Calculated properties

compound & symmetry & theory & enthalpy of formation [eV/atom] & measured \\
\hline
PdSnSe & Pca21 & r²SCAN+rVV10 & -0.54 & - \\
GaF3 & Fd-3m & DFT (r2SCAN) & -2.88 & GaF3 (R-3c): formation enthalpy = -3.01 eV/atom (298 K, thermochemical tables) \\
SrPt2 & Fd-3m & DFT (r2SCAN) & -0.95 & - \\
monoclinic SrS$_4$O$_{13}$ & C2/c & r²SCAN+rVV10 & -1.62 & - \\